First-principles data

Measurements on NaMgAs (P4/nmm) find a volume of 23.18 Å³/atom (diffraction).
Task: estimate the r²SCAN+rVV10 result for NaMgAs (space group F-43m).
Answer: volume 23 Å³ per atom